Simulation summary

tetragonal NbTeF2 (P4/mmm, No. 123) (+1.2% biaxial strain in the (001) plane) was studied in MACE-MPA-0 (machine-learned potential), where its average volume per atom equals 23.3 Å3/atom. Within PBE, rhombohedral ordered Mg0.5Cd0.5SnO3 (R3, No. 146) is found to have an average volume per atom of 12.5 Å3/atom. Within WC, hexagonal gallium nitride (P6_3/mmc, No. 194) is found to have an average volume per atom of 9.9 Å3/atom. In the lab, GaN (P63mc) shows a volume of 11.52 Å³/atom (diffraction). Within PET-OMAD-S (machine-learned potential), wurtzite ZnS (P63mc) (started as wurtzite) is found to have an average volume per atom of 19.2 Å3/atom. In experiments on ZnS (P63mc), the volume is 19.81 Å³/atom (diffraction). Within r²SCAN, cubic aluminum phosphide (+0.75% biaxial strain in the (001) plane) is found to have an average volume per atom of 20.7 Å3/atom. monoclinic LiNbS3 (Cc, No. 9) (at 16 GPa) was studied in PBEsol, where its average volume per atom equals 15.4 Å3/atom. Within PBE, hexagonal CoMo (P-6m2, No. 187) is found to have an average volume per atom of 13.3 Å3/atom. monoclinic Li3TaNb2O9 (Cm, No. 8) was studied in LDA, where its average volume per atom equals 12.0 Å3/atom. hexagonal HCdOCl (P6_3mc, No. 186) (-1.2% uniaxial strain along [11-20]) was studied in PBE, where its average volume per atom equals 16.1 Å3/atom. In the lab, unstrained HCdOCl (P63mc) shows a volume of 14.87 Å³/atom (diffraction). Within TPSS, monoclinic yttrium niobate (P2_1, No. 4) (-3% biaxial strain in the (001) plane) is found to have an average volume per atom of 11.8 Å3/atom. Measurements on unstrained YNbO4 (C2/c) find a volume of 12.22 Å³/atom (diffraction). Within PET-OMat-S (machine-learned potential), VCrSi2 (P21) is found to have an average volume per atom of 12.7 Å3/atom. Within PBEsol, trigonal Na2AgI3 (P-3m1, No. 164) is found to have an average volume per atom of 30.6 Å3/atom. cubic tungsten carbide (F-43m, No. 216) was studied in PBEsol, where its average volume per atom equals 12.7 Å3/atom. When WC (P-6m2) is measured, the volume is 10.38 Å³/atom (diffraction). Within PBEsol, trigonal Mo3CrN4 (P-3m1, No. 164) (+1.6% uniaxial strain along [1-100]) is found to have an average volume per atom of 9.4 Å3/atom. Within PBE, orthorhombic VNCl (Cmmm, No. 65) (at 6 GPa) is found to have an average volume per atom of 13.2 Å3/atom. monoclinic ordered PtGe0.5Si0.5 (P2_1/m, No. 11) was studied in PBE, where its average volume per atom equals 16.2 Å3/atom.